Simulation summary

- AlB2-type zirconium diboride (P6/mmm, hexagonal): r2SCAN mean atomic volume 10.3 Å³ per atom [measured: volume 10.18 Å³/atom (diffraction)]
- Er1 Rb1 Te4 (P4/nbm, tetragonal): r2SCAN mean atomic volume 35.5 Å³ per atom
- In2 Se2 Sr1 Te2 (Cccm, orthorhombic): r²SCAN+rVV10 mean atomic volume 32.6 Å³ per atom
- Ba3 Mo1 O6 (P21/c, monoclinic): r²SCANh mean atomic volume 16.8 Å³ per atom
- Hf1 N1 Zr4 (C2/c, monoclinic): r2SCAN mean atomic volume 19.9 Å³ per atom
- Tb4Ir7Ge6 (Im-3m): r2SCAN mean atomic volume 17.2 Å³ per atom
- Cu1 Mn1 O4 V1 (Cmcm, orthorhombic): r²SCAN+U mean atomic volume 11.6 Å³ per atom [measured: volume 11.67 Å³/atom (293 K, diffraction)]
- Co7Ge8NbTe8 (P1): r2SCAN mean atomic volume 18.5 Å³ per atom
- η-Hf3N2 (R-3m): r2SCAN mean atomic volume 13.8 Å³ per atom
- strontianite (strontium carbonate): HSE06 mean atomic volume 13.1 Å³ per atom [measured: volume 12.95 Å³/atom (diffraction)]
- In3 Mg2 Zr1 (Cmmm, orthorhombic): r2SCAN mean atomic volume 21.7 Å³ per atom
- Sc4SbTe4 (I4/m): r²SCAN+rVV10 mean atomic volume 27.5 Å³ per atom
- Hf2 Sb3 Sn1 (P-4m2, tetragonal): r²SCAN+rVV10 mean atomic volume 23.5 Å³ per atom
- Ag2 Al2 Se1 Te3 (C2, monoclinic): HSE06+D3 mean atomic volume 27.7 Å³ per atom
- Co1 O6 Pt3 (Cmmm, orthorhombic): r²SCAN+U+rVV10 mean atomic volume 11.1 Å³ per atom
- Al1 Bi8 Ga7 (F-43m, cubic): r²SCAN+rVV10 mean atomic volume 31.6 Å³ per atom